DFT results

Crystal & Space group & System & expt. & Method & Remark & Result \\
\hline
CoPd3Si4 & Pm & external pressure of 8 GPa & - & PBE & - & atomic volume 13.6 Å^3/atom \\
Lu4O12Ti3 & R-3 & external pressure of 8 GPa & - & PBEsol & - & direction-averaged hole mass mh (harmonic mean) 0.890 m0 \\
SiTa & Fm-3m & - & - & rev-vdW-DF2 & - & atomic volume 16.9 Å^3/atom \\
Hg2S7SeZn6 & P3m1 & - & - & HSE06@PBE & - & calculated energy gap 1.69 eV \\
bromargyrite (AgBr) & - & - & volume = 24.07 Å³/atom (diffraction) & optB88-vdW & - & atomic volume 24.8 Å^3/atom \\
HfO6SnSr2 & I4/m & (001) biaxial strain, ε = -1% & - & MACE-MPA-0 (machine-learned potential) & - & total energy per atom referenced to zero strain 2.430 meV atom⁻¹; mean in-plane stress σ∥ (positive = tensile) -2.859 GPa \\
IIn & - & two-dimensional structure & - & HSEsol & - & electron affinity χ 2.57 eV \\
HfVSi2 & Pmmm & - & - & optB88-vdW & - & atomic volume 15.6 Å^3/atom \\
Cr5SnTl2 & F222 & - & - & PBE & - & length of lattice vector a 5.341 Å; unit-cell parameter b 14.72 Å; c-axis lattice parameter 15.06 Å \\
P2Ru2Y & I4/mmm & -1% uniaxial deformation along [001] & - & LDA (VWN) & - & electronic density of states near the Fermi level (within about 0.2 eV) 0.372 states/eV per atom \\
Ba2BiO6Sc & Fm-3m & ordered P4/mmm structure with 100% unlike-atom pairs & - & MACE-MPA-0 (machine-learned potential) & - & atomic volume 15.3 Å^3/atom \\
GaCl3 & - & sheet & - & HSEsol & - & E_vac − E_VBM 8.93 eV \\
Cr2Ge6Ti & C222 & - & - & rSCAN & - & calculated energy gap 0.00 eV \\
SSeSn2 & R-3m & (11-20) biaxial strain, ε = -1% & - & PBEsol & - & total energy per atom referenced to zero strain 1.567 meV atom⁻¹; mean in-plane stress σ∥ (positive = tensile) -0.963 GPa \\
MnO3Ti & R3c & external pressure of 8 GPa & - & PBEsol & - & calculated energy gap 0.65 eV \\
Pb2S2Ti3 & R-3m & - & - & SevenNet-0 (machine-learned potential) & - & heat of formation -0.67 eV atom⁻¹ \\
Al2O3 & P3121 & - & Al2O3 (phase not stated): density = 3.9 g/cm³ (fiber) & PBEsol & - & density ρ 2.769 g/cm^3; ⟨dNN⟩ 1.736 Å; length of lattice vector a 5.066 Å; c-axis lattice parameter 8.254 Å; ⟨dNN⟩ (Al site, 3-fold coordination) 1.765 Å \\
TeZn & - & - & longitudinal speed of sound = 3.8 km/s (298 K), Debye temperature = 215 K (zinc blende, effective value from Lamb-Mössbauer factor, 67Zn Mössbauer recoil-free fraction) & Stillinger-Weber (force field) & - & aggregate compressional wave velocity VP 3.712 km/s; isotropic aggregate VS 1.882 km/s; Debye temperature from elastic wave velocities 205.9 K \\
TaZn2 & Fd-3m & - & - & PBEsol & without LO-TO splitting & ω_max(Γ) 346 1/cm \\
Ge & - & - & shear modulus = 54.6 GPa, Young's modulus = 130.3 GPa (cubic, 298 K), C11 = 129 GPa (single crystal, 300 K), C12 = 48.3 GPa (single crystal, 298 K), C44 = 67 GPa (diamond, single crystal) & LDA & - & electronic density of states near the Fermi level (within about 0.2 eV) 0.016 states/eV per atom; G_VRH 50.48 GPa; modulus of elasticity (Hill average) 122.6 GPa; single-crystal elastic constant C11 121.1 GPa; single-crystal elastic constant C12 46.89 GPa; single-crystal elastic constant C44 62.06 GPa \\
CuIrSc4Zn2 & R-3m & using the Lu4IrCuZn2 cell parameters & - & r²SCAN & - & electronic density of states near the Fermi level (within about 0.2 eV) 0.531 states/eV per atom \\
BaC2CdO6 & R-3m & - & - & MACE-MPA-0 (machine-learned potential) & - & heat of formation -1.94 eV atom⁻¹ \\
CuNa2O2 & Immm & - & - & PBE & - & heat of formation -1.03 eV atom⁻¹ \\
GaInN2 & P3m1 & - & - & r²SCAN & - & minimum optical phonon frequency ω_min at the Γ point (imaginary modes negative) 107.8 1/cm \\
SiO2 & Fd-3m & +0.5% biaxial strain in the (111) plane & - & PBEsol & - & total energy per atom referenced to zero strain 0.795 meV atom⁻¹; mean in-plane stress σ∥ (positive = tensile) 1.396 GPa \\
Pt2S6Sn & P-3m1 & - & - & PET-OMat-S+D3(BJ) (machine-learned potential) & - & single-crystal elastic constant C44 24.20 GPa; polycrystalline Poisson's ratio ν (Hill average) 0.220 \\
GeO3Zn & R-3 & using the ZnSnO3 cell parameters & - & rigid-ion Morse (force field) & - & minimum optical phonon frequency ω_min at the Γ point (imaginary modes negative) 88.11 1/cm \\
layered perovskite MoO4Sr2 & I4/mmm & external pressure of 6 GPa & - & PBE & - & electronic density of states near the Fermi level (within about 0.2 eV) 0.336 states/eV per atom \\
K2BiSbF12 & Cmmm & +3% uniaxial strain along [100] & - & PBE+D3(BJ) & - & total energy per atom referenced to zero strain 1.169 meV atom⁻¹; axial stress under uniaxial loading (tensile positive) 0.741 GPa \\
MgCd2ZnSe4 & P3m1 & - & - & MACE-MPA-0+D3(BJ) (machine-learned potential) & - & single-crystal elastic constant C44 11.32 GPa \\
Lu2F3Cl3 & P-6m2 & - & - & r2SCAN+rVV10 & doubtful & direction-averaged hole mass mh (harmonic mean) 1.062 m0 \\
Li4O6TaY & C2 & +2.4% uniaxial deformation along [100] & - & PBEsol & - & direction-averaged hole mass mh (harmonic mean) 1.614 m0; total energy per atom referenced to zero strain 1.355 meV atom⁻¹; axial stress under uniaxial loading (tensile positive) 1.985 GPa \\